First-principles data

Within PBEsol, Ge2SnSiO8 (#1) is found to have a CBM effective mass of 0.58 mₑ.
When LaMnSi2 (Cmcm) is measured, the ordered moment is 2.07 μB (for Mn, 2 K, neutron powder diffraction). Within PBEsol, LaMnSi2 (Cmcm) is found to have a density of states within about 0.2 eV of the Fermi energy of 0.444 states/eV per atom, a spin polarization P close to the Fermi level of -20.53 % and a highest spin moment of any atom of 1.760 Bohr magnetons.
Within PBE, a neutral P vacancy in rock-salt ScP (Fm-3m) (32-atom cell) is found to have an average outward displacement of the defect's nearest neighbors of 0.077 Å and a maximum host-atom displacement of 0.077 Å.
Within PBEsol, the (10-10) surface plane of ZnNiTe2 (#164) (7.3 Å thick film) is found to have a density of states within about 0.2 eV of the Fermi energy of 0.473 states/eV per atom.
When SiO2 (phase not stated) is measured, the mean surface energy is 0.307 J/m² (silica). Within BKS (force field), the (1 0 0) surface plane of rutile-type silicon(IV) oxide (8.4 Å thick film) is found to have a surface energy per unit area of 3.04 J/m².
Within AM05, a neutral K vacancy in K2TaNbO6 (Fm-3m) (40-atom cell, from the pure elements) (remark: doubtful: it includes the strain energy of another functional's geometry) is found to have a formation energy of 4.13 eV.
HgZnSe2 (#156) was studied in HSE06, where its calculated band gap E_g equals 0.76 eV.
Within PW91, a neutral C interstitial in MoGeSi (I4mm) (27-atom cell) is found to have a density of states within about 0.4 eV of the Fermi energy of 0.241 states/eV per atom.
Within MEAM (force field), Cr3Fe4 (C2/m) is found to have a lowest zone-center optical phonon frequency (negative if imaginary) of 168.3 cm^-1.
An isolated sheet of MoSSe (#186) (3 ML) was studied in r2SCAN (remark: doubtful), where its electron affinity χ equals 3.69 eV.
Within AM05, the (0 0 1) surface plane of rutile germanium(IV) oxide (#136) (7.2 Å thick film) is found to have an ionisation energy of 6.93 eV.
Within PET-OMat-S (machine-learned potential), Sr3CrN3 (P63/m) is found to have a volume per atom of 20.3 Å^3/atom.
The neutral O vacancy (site 2 of 3) in Si2GeO6 (#5) (supercell size: 36 atoms, reference: pure elements) was studied in PBE+D3(BJ) (remark: doubtful: it includes the strain energy of another functional's geometry), where its formation energy equals 5.33 eV.
CoAgAl2 (#123) was studied in MACE-MPA-0 (machine-learned potential), where its volume per atom equals 13.8 Å^3/atom.
Within PBE, the (0 1 0) surface plane of NbWMo (#42) (11.2 Å thick film) is found to have a vacuum work function of 4.73 eV.
Al6PN5 (#8) was studied in HSE06@PBE, where its calculated band gap E_g equals 2.51 eV.
The (11-20) surface plane of BeGeAs2 (#160) (5.8 Å thick film) was studied in PBE (remark: doubtful), where its density of states within about 0.2 eV of the Fermi energy equals 0.261 states/eV per atom.
Within PBE, neutral antisite P on the Al sublattice in CuAlGe2P4 (#82) (calculated in a cell of 32 atoms) is found to have an average outward displacement of the defect's nearest neighbors of -0.101 Å and a maximum host-atom displacement of 0.111 Å.
Within HSE06, GaAlNP (P3m1) is found to have a calculated HOMO-LUMO energy gap ΔE_HL of 0.102 eV.
Within PBEsol, the neutral Zn vacancy in ZnInAlO4 (#74) (calculated in a cell of 28 atoms) is found to have a total spin magnetic moment of the cell of 2 Bohr magnetons and a highest spin moment of any atom of 0.431 Bohr magnetons.
N substituting for O (site 4 of 6) in SbTiNbO6 (P-1) (4.17% N) was studied in LDA, where its total spin magnetic moment of the cell equals 1 Bohr magnetons and its highest spin moment of any atom equals 0.675 Bohr magnetons.
WMo3SeTe7 (#156) was studied in HSE06, where its calculated largest energy gap near the Fermi level equals 0.964 eV and its calculated HOMO-LUMO energy gap ΔE_HL equals 0.964 eV.
Within r2SCAN, the (1 1 1) surface plane of Cu3Au-type MnPt3 (6.7 Å thick film) is found to have a density of states within about 0.2 eV of the Fermi energy of 0.806 states/eV per atom, a spin polarization P close to the Fermi level of -17.17 % and a highest spin moment of any atom of 4.240 Bohr magnetons.
A (110)-cut slab of Au5Ag (around 8 Å thick, {210} surface in the parent cubic setting) was studied in r2SCAN, where its density of states within about 0.2 eV of the Fermi energy equals 0.287 states/eV per atom.